Calculated properties

- LaCuO2 in P63/mmc, +0.5% biaxial strain in the (0001) plane: PBEsol+D3(BJ) volume 17.4 Å^3/atom; vs measured: unstrained LaCuO2 (R-3m): volume 18.10 Å³/atom (diffraction)
- CuAgZnSiSTe₃ in P1, No. 1, under biaxial strain of +1.6% in the (001) plane: r2SCAN volume 26.0 Å^3/atom
- calcium ferrite-type CaAl₂O₄ in Pnma, No. 62: r2SCAN volume 9.4 Å^3/atom; vs measured: CaAl2O4 (P21/c): volume 12.73 Å³/atom (diffraction)
- In₃SbSe₂ in I4/mmm, No. 139, uniaxial [110] strain of +2.4%: HSE06 volume 26.5 Å^3/atom
- KBiTi₂O₆ in P4mm, No. 99: r2SCAN volume 12.7 Å^3/atom
- ScIn₃Se₄Te₂ in Cm, No. 8: MACE-MPA-0+D3(BJ) (machine-learned potential) volume 28.7 Å^3/atom
- Cs₂TiSe₃ in Cmcm, No. 63, under biaxial strain of +1% in the (010) plane: PET-MAD-S 1.6 (machine-learned potential) volume 35.6 Å^3/atom
- 9R-BaRuO₃, uniaxial [0001] strain of +1.6%: LDA volume 13.1 Å^3/atom; vs measured: unstrained BaRuO3 (R-3m): volume 13.78 Å³/atom (diffraction)
- In₃AlAs₃Sb in Pmm2, No. 25: HSE06 volume 28.6 Å^3/atom
- Co₂B in I4/mcm, No. 140: HSE06 volume 8.7 Å^3/atom; vs measured: volume 8.85 Å³/atom (diffraction)
- SbSeCl in C2/m, No. 12: rVV10 volume 28.8 Å^3/atom
- NaSmO₂ in I4₁/amd, No. 141: PBEsol volume 14.3 Å^3/atom